DFT results

Crystal & Space group & System & Method & Atomic volume [Å3/atom] & observed \\
\hline
NaInW2O8 & P2/c & - & HSE & 12 & volume 12.27 Å³/atom (diffraction) \\
Al$_{2}$SiTe & I$\bar{4}$2d & - & r2SCAN+rVV10 & 26 & - \\
InSbSe & C2/m & - & r2SCAN+rVV10 & 30 & - \\
nickel metavanadate & C2/m & - & r2SCAN+U & 11 & NiV2O6 (P-1): volume 10.88 Å³/atom (diffraction) \\
MgZr$_{5}$In$_{3}$ & P6$_{3}$/mcm & - & r²SCAN & 22 & - \\
Tm$_{3}$Ru & Pnma & - & r²SCAN & 25 & - \\
Sc$_{2}$TeSe$_{2}$ & Immm & - & HSE & 27 & - \\
LaCuTe$_{2}$ & P3m1 & - & r²SCAN & 31 & - \\
La$_{6}$Ga$_{11}$NbO$_{28}$ & C2 & - & r²SCAN & 13 & - \\
β-vanadium pentoxide & - & - & r2SCAN+D4 & 11 & V2O5 (Pmmn): volume 12.80 Å³/atom (292 K, diffraction) \\
TlCaZrF$_{7}$ & Cmcm & - & r²SCAN & 16 & - \\
BaLaCuSe$_{3}$ & Pnma & - & r²SCAN & 28 & - \\
1T-palladium disulfide & P$\bar{3}$m1 & - & optB86b-vdW & 17 & PdS2 (Pbca): volume 18.99 Å³/atom (diffraction) \\
Li$_{2}$ZnSiTe$_{4}$ & I$\bar{4}$2m & - & r²SCAN & 29 & - \\
InSn$_{2}$BrCl$_{4}$ & I4/mcm & - & r²SCAN & 30 & - \\
Sc$_{4}$CoPt & I422 & - & r²SCAN & 20 & - \\
Ti2C & R-3m & no spin & r²SCAN & 13 & - \\
La$_{9}$In$_{3}$C$_{2}$ & P4/mmm & - & r²SCAN & 30 & - \\
TaMo$_{3}$ & Fm$\bar{3}$m & - & r²SCAN & 16 & - \\
Zn2GeO4 & R-3 & - & r²SCAN & 13 & volume 13.41 Å³/atom (diffraction) \\
CoSn(BO$_{3}$)$_{2}$ & R$\bar{3}$ & - & r2SCAN+U & 10 & - \\
ordered Mn$_{2}$Ga$_{0.5}$Al$_{2.5}$ & C2/m & - & r²SCAN & 15 & - \\
BaCu3Ge2 & C2/m & - & r²SCAN & 19 & - \\
Bi$_{3}$Te$_{4}$ & R$\bar{3}$m & - & vdW-DF-cx & 34 & - \\